{"formula": "monoclinic Ca2Nb2O7", "sg": "C2/m", "xc": "vdW-DF-cx", "remark": "doubtful: it includes the strain energy of another functional's geometry", "formation energy [eV/atom]": -3.19, "observed": "Ca2Nb2O7 (P21): formation enthalpy = -3346 kJ/mol (298.15 K)"}
{"formula": "monoclinic ordered BaFeRhSb0.5As1.5", "sg": "C2", "xc": "PBEsol", "volume [Å³/atom]": 20.8}
{"formula": "rhombohedral TaV4", "sg": "R-3m", "xc": "PET-MAD-S 1.6 (machine-learned potential)", "formation energy [eV/atom]": 0.02}
{"formula": "hexagonal B2Mg", "case": "sheared by +1.5% between the [1-100] and [11-20] axes", "xc": "PBEsol", "lowest optical phonon at the zone centre (negative if imaginary) [cm⁻¹]": 334.9}
{"formula": "monoclinic Nb2O6Sr", "sg": "C2/m", "xc": "r²SCAN", "highest zone-centre vibration of the computed cell [cm⁻¹]": 858.2}
{"formula": "tetragonal AuGe2Zr", "sg": "P4/nmm", "xc": "BLYP", "density of states within about 0.2 eV of the Fermi level [states/eV per atom]": 0.488}
{"formula": "CsVI3", "sg": "P63/mmc", "xc": "PBEsol", "remark": "not the ground state; without LO-TO splitting", "highest zone-center phonon frequency [cm-1]": 243}
{"formula": "cubic Pt4SnZr", "sg": "F-43m", "case": "lattice parameters set to ZrNi4Sn values", "xc": "HSE06", "density of states within about 0.2 eV of the Fermi level [states/eV per atom]": 0.203}
{"formula": "orthorhombic BaSSe", "sg": "Cmcm", "xc": "PBEsol", "computed smallest direct gap [eV]": 1.084}
{"formula": "A15 PtTi3", "xc": "PET-OMat-S (machine-learned potential)", "remark": "without LO-TO splitting", "highest zone-center phonon frequency [cm-1]": 328}
{"formula": "monoclinic CdN6", "sg": "C2", "case": "ε_[100] = -2.4%, uniaxial", "xc": "PBEsol", "energy relative to the unstrained cell [meV/atom]": 0.762, "uniaxial stress, positive in tension [GPa]": -0.685}
{"formula": "trigonal LiNaS2Zn", "sg": "P3m1", "xc": "PBEsol", "volume [Å³/atom]": 17.9}